When Sn2InMgBa [No. 119] is calculated with MS2, the atomic volume is 29.7 A^3/atom. When RuTi3 [No. 71] is calculated with MACE-MPA-0 (machine-learned potential), the atomic volume is 15.6 A^3/atom. We ran r2SCANh on CaSrMgMoO6 [F-43m] and found that its atomic volume is 11.9 A^3/atom. We ran DFT (r2SCAN) on TlSr2NaCl6 [No. 146] and found that its atomic volume is 31.6 A^3/atom. We ran DFT (PBEsol) on HfY2N [No. 71] and found that its atomic volume is 21.3 A^3/atom. When Sc8Zr2ZnHg [I4/mmm] (+1% uniaxial strain along [110]) is calculated with DFT (r2SCAN), the atomic volume is 23.2 A^3/atom. We ran DFT (PBEsol) on SrCaAuCu [Amm2] and found that its atomic volume is 25.8 A^3/atom. When ordered In0.25Al0.25Ga0.5As [No. 82] is calculated with DFT (LDA), the atomic volume is 23.5 A^3/atom. When MgSnN2 [I-42d] is calculated with DFT (r2SCAN), the atomic volume is 13.9 A^3/atom. When PbCu2Te3 [No. 8] is calculated with PET-OMat-S (machine-learned potential), the atomic volume is 30.3 A^3/atom. When NiRh2ScB [No. 123] is calculated with DFT (PBEsol), the atomic volume is 12.8 A^3/atom. We ran hybrid DFT (HSE06) on OsNb2 [No. 164] and found that its atomic volume is 16.3 A^3/atom. We ran BEEF-vdW on ordered Rb0.5K0.5TlS [No. 6] and found that its atomic volume is 36.1 A^3/atom. We ran hybrid DFT (HSE06) on Al4Ga2Sr [No. 65] and found that its atomic volume is 20.0 A^3/atom. When TlK2AsCl6 [No. 146] is calculated with DFT (r2SCAN), the atomic volume is 31.5 A^3/atom. When ruthenium(VIII) oxide (RuO4) [No. 121] (P = 1.5 GPa) is calculated with r2SCAN+D3(BJ), the atomic volume is 13.8 A^3/atom. When InY [No. 63] is calculated with PET-OMat-S (machine-learned potential), the atomic volume is 28.1 A^3/atom. Experiment gives InY (Pm-3m) a volume of 27.65 Å³/atom (diffraction). When ordered In0.5Al0.5SbP1.5As0.5 [No. 38] is calculated with DFT (PBEsol), the atomic volume is 23.5 A^3/atom. When Zr2NbC2N [P-3m1] is calculated with DFT (r2SCAN), the atomic volume is 12.1 A^3/atom. We ran vdW-DF3-opt2 on AgAuSe4 [No. 13] and found that its atomic volume is 23.0 A^3/atom. When NaMg4As3 [R-3m] is calculated with PET-MAD-S 1.6 (machine-learned potential), the atomic volume is 23.0 A^3/atom. We ran N12 on niobium monoxide (NbO) [No. 221] (uniaxial [111] strain of -0.5%) and found that its atomic volume is 12.2 A^3/atom. When unstrained NbO (Pm-3m) is measured, the volume is 12.44 Å³/atom (diffraction). We ran DFT (LDA) on ordered In0.75Al0.25Sb0.5As0.5 [No. 25] and found that its atomic volume is 29.4 A^3/atom. When LiRbS [No. 187] is calculated with AM05, the atomic volume is 25.2 A^3/atom. Experiment gives LiRbS (P4/nmm) a volume of 23.67 Å³/atom (diffraction).